Simulation summary

Compound, Space group, Case, measured, Method, Remark, Result
tetragonal VPd8, I4/mmm, -, -, GGA-PBEsol, -, D(E) averaged from about 0.4 eV below to about 0.4 eV above E_F 1.032 states/eV per atom
pašavaite (Pd3Pb2Te2), -, -, "a = 5.938, b = 8.599, c = 6.317 Å (diffraction, on the paper's own axes)", r²SCAN, -, unit-cell edge length a 5.988 Å; lattice parameter b 8.668 Å; unit-cell edge length c 6.596 Å
tetragonal NbSiSb(101) surface, P4/nmm, d_slab = 9.9 Å, -, HISS, -, calculated band gap 0.00 eV
TiMo8, I4/mmm, "(110) surface, 13.3 Å film", -, r2SCAN+SOC, doubtful, D(E) averaged from about 0.2 eV below to about 0.2 eV above E_F 0.723 states/eV per atom
La2Pt3InGe4, P-4m2, "neutral La-on-Pt antisite (4-fold site), 30-atom cell, from the pure elements", -, SG4, doubtful: it includes the strain energy of another functional's geometry, defect formation enthalpy ΔH_f 1.74 eV
tetragonal CuGa4Al, I4/mcm, -, -, GGA-PBEsol, -, heat of formation -0.06 eV per atom
tetragonal ZrTa2Ir9, P4/mmm, "neutral iridium-site vacancy (site 4 of 4), periodic cell with 24 atoms", -, r²SCAN, -, mean outward displacement of first-shell atoms from the defect site -0.021 Å; maximum displacement of a host atom from its unrelaxed position 0.124 Å
Al4P2AsSb, I-4, "neutral P vacancy (site 1 of 2), 40-atom cell, from the pure elements", -, LAK, doubtful: it includes the strain energy of another functional's geometry, defect formation enthalpy ΔH_f 3.82 eV